Simulation summary

Task: estimate the GGA-PBEsol result for TiAu₂ (space group I4/mmm).
Answer: V/N 16.4 A^3/atom
Experimentally, it has a volume of 16.74 Å³/atom (diffraction).

Task: estimate the revPBE result for langasite-type Ca₃Ga₃TaSi₂O₁₄.
Answer: electronic contribution to the dielectric constant 3.46

Task: estimate the PBE0 result for delafossite CuInO₂ (space group R3̄m) (remark: without LO-TO splitting).
Answer: top zone-centre optical mode 678 cm^-1
Experiment gives CuInO2 (R-3m) a highest zone-centre phonon of 678 cm⁻¹ (3-layer polytype, powder, Raman).

Task: estimate the SCAN result for ZnSe.
Answer: calculated minimum direct band gap 1.77 eV
Experiment gives ZnSe (F-43m) a band gap of 2.82 eV (zincblende, 0 K).

Q: What does HSE give for ferroelectric LiNbO3 (space group R3c)?
A: The electronic contribution to the dielectric constant is 4.53.
As measured, it has an electronic permittivity of 4.5 (single crystal, at 1060 nm, square of refractive index at 1.06 um).

Task: estimate the HSE06+D3 result for K2NiF4-type Sr₂TiO₄.
Answer: unit cell dimension a 3.841 angstrom and unit-cell edge length c 12.425 angstrom
Experiment gives it a = 3.886, c = 12.592 Å (tetragonal layered perovskite, reference powder diffraction card, X-ray diffraction).

Q: What does HSEsol give for CsCuZrS₃ (space group Cmcm)?
A: The calculated Eg is 1.47 eV.
In the lab, it shows a band gap of 1.42 eV (diffuse reflectance).

Q: What does optB88-vdW give for AuGa₂ (space group Fm3̄m)?
A: The unit cell dimension a is 6.237 angstrom.
In experiments on it, a = 6.063 Å (fluorite).